{"formula": "PtSiZr", "sg": "Pnma", "xc": "PBE", "atomic volume [Å³ per atom]": 16.6, "expt.": "volume = 16.17 Å³/atom (295 K, diffraction)"}
{"formula": "AgAu5", "sg": "C2/m", "xc": "EAM (force field)", "atomic volume [Å³ per atom]": 16.9}
{"formula": "Mo2W", "sg": "Fmmm", "xc": "PBEsol", "atomic volume [Å³ per atom]": 15.4}
{"formula": "HfPtS4", "sg": "C2/m", "xc": "PET-OMat-S+D3(BJ) (machine-learned potential)", "atomic volume [Å³ per atom]": 20.0}
{"formula": "BaCINS", "sg": "P21/m", "xc": "MACE-MPA-0+D3(BJ) (machine-learned potential)", "atomic volume [Å³ per atom]": 27.1}
{"formula": "N3TiZr2", "sg": "P-3m1", "xc": "MACE-MPA-0 (machine-learned potential)", "atomic volume [Å³ per atom]": 11.4}
{"formula": "Cs2SnPbI6", "sg": "Pmn21", "xc": "PBE", "atomic volume [Å³ per atom]": 47.9}
{"formula": "ZrPdNi2Si4", "sg": "Pm", "xc": "PET-OMat-S (machine-learned potential)", "atomic volume [Å³ per atom]": 14.4}
{"formula": "Ag3Au3In2", "sg": "Pmm2", "xc": "PBEsol", "atomic volume [Å³ per atom]": 18.1}
{"formula": "AlInNSb", "sg": "P3m1", "xc": "PET-OMat-S (machine-learned potential)", "atomic volume [Å³ per atom]": 22.2}
{"formula": "AlGaP2", "sg": "P-4m2", "xc": "r2SCAN", "atomic volume [Å³ per atom]": 20.6}
{"formula": "Ti3AgS3", "sg": "P63/mmc", "xc": "SevenNet-0 (machine-learned potential)", "atomic volume [Å³ per atom]": 19.0}
{"formula": "Si", "sg": "P43212", "xc": "SCAN", "atomic volume [Å³ per atom]": 18.1, "expt.": "Si (Fd-3m): volume = 20.02 Å³/atom (diffraction)"}
{"formula": "wurtzite CSn", "xc": "PET-OMat-S (machine-learned potential)", "atomic volume [Å³ per atom]": 16.4}
{"formula": "Li7Mg", "sg": "Im-3m", "xc": "MEAM (force field)", "atomic volume [Å³ per atom]": 20.7}
{"formula": "gamma-Ge3N4", "sg": "Fd-3m", "xc": "PBEsol", "atomic volume [Å³ per atom]": 10.0}
{"formula": "AlIn3N4", "sg": "Pm-3m", "xc": "PBE+D3", "atomic volume [Å³ per atom]": 11.9}
{"formula": "InGaSe2", "sg": "R3m", "xc": "PBE+D3(BJ)", "atomic volume [Å³ per atom]": 26.8}
{"formula": "zincblende AlP", "sg": "F-43m", "xc": "PET-OMat-S (machine-learned potential)", "atomic volume [Å³ per atom]": 20.9}
{"formula": "L12 Pt3Zn", "sg": "Pm-3m", "xc": "PBE", "atomic volume [Å³ per atom]": 15.1, "expt.": "volume = 14.75 Å³/atom (diffraction)"}
{"formula": "cubic BP", "xc": "MACE-MPA-0 (machine-learned potential)", "atomic volume [Å³ per atom]": 11.6, "expt.": "volume = 11.68 Å³/atom (diffraction)"}
{"formula": "As2MgO6", "sg": "P42/mnm", "xc": "PBEsol", "atomic volume [Å³ per atom]": 9.5}
{"formula": "L12 Fe3Ge", "xc": "PBEsol", "atomic volume [Å³ per atom]": 11.6, "expt.": "Fe3Ge (P63/mmc): volume = 12.21 Å³/atom (diffraction)"}
{"formula": "Cu6GaSn", "sg": "P-6m2", "xc": "r2SCAN", "atomic volume [Å³ per atom]": 13.1}